- ZrSnS4 [P2/m], sheet, 2 layers: HSE06 EA 6.12 eV
- AgCu3O2 [R-3m]: PBE formation energy from the elements -0.35 eV atom⁻¹
- CuAu3 [No. 221]: PBE DOS within ~0.2 eV of EF 0.306 states/eV per atom, mean Fermi velocity ⟨vF⟩ 8.143 10⁵ m/s
- Pb2SeTe(010) surface [No. 26], thickness t = 22.6 Å: CHGNet 0.3.0 (machine-learned potential) surface energy σ 0.17 J/m2
- orthorhombic MgGeN2(100) surface, thickness t = 13.8 Å: HSE03 EA 3.11 eV
- In2PAs [R3m], neutral In vacancy (next to 1 As and 3 P), 28-atom cell, from the pure elements: PBEsol (remark: doubtful: it includes the strain energy of another functional's geometry) energy of formation 4.33 eV
- WTiO4 [P2/c], (001) surface, 9.8 Å film: MACE-MPA-0 (machine-learned potential) surface energy σ 0.98 J/m2
- GaS [R-3m], sheet, 2 layers: HSE06@PBE computed minimum direct band gap 2.949 eV [measured: GaS (3-layer polytype, R-3m): band gap 2.55 eV (film, room-temperature photoluminescence)]